Simulation summary

formula & space group & functional & volume per atom [Å³ per atom] & observed \\
\hline
LaMn2Si2 & #139 & DFT (PBEsol) & 16.5 & volume 18.03 Å³/atom (diffraction) \\
Pb2HfTiO6 & Amm2 & DFT (PBE) & 13.9 & - \\